DFT results

[rev-vdW-DF2] Cu2Ge2Se3Te (Pm, #6): cell volume per atom = 20.4 A^3/atom
[MACE-MPA-0 (machine-learned potential)] PdNiSi2 (palladium nickel silicide) (Pmn2_1, #31): cell volume per atom = 13.5 A^3/atom
[DFT (PBEsol)] SSeZn2 (Cm, #8), under biaxial strain of +1% in the (100) plane: longest Zn–neighbour distance in the first coordination sphere = 2.455 Å, ε⊥ (normal to the (100) plane) = -0.642 %
[PBE+D3(BJ)] magnesium tin nitride (R3m, #160): lowest ω_opt(Γ) (< 0 if imaginary) = 109.0 1/cm
[MEAM (force field)] CoPd intermetallic (R-3m, #166), under 3 GPa: cell volume per atom = 13.0 A^3/atom
[PET-MAD-S 1.6 (machine-learned potential)] C2Ge2NbSi3 (P3m1, #156): cell volume per atom = 16.2 A^3/atom
[PBE+D3(BJ)] MoNbS3Se (P3m1, #156): enthalpy of formation = -0.98 eV per atom
[DFT (LDA)] cassiterite (tin dioxide), TiO2 (rutile) type input geometry: elastic constant C44 = 83.18 GPa; vs expt.: C44 103.1 GPa (single crystal, 300 K)
[PBE+D3(BJ)] SnPt2S6 (tin platinum sulfide) (P-31m, #162) (remark: doubtful): static dielectric constant = 14.5
[DFT (PBEsol)] CdNiTiTe4 (cadmium nickel titanium telluride), nanosheet (remark: doubtful): E_vac − EF = 4.66 eV
[BLYP] Cl6Cs2NaSb (P4/mmm, #123), ordered P4/mmm structure with 33% unlike-atom pairs (remark: doubtful: it includes the strain energy of another functional's geometry): energy relative to the ordered Fm-3m structure = 65.05 meV per atom
[DFT (PBE)] MgHgO2 (magnesium mercury oxide) (P3m1, #156): enthalpy of formation = -1.33 eV per atom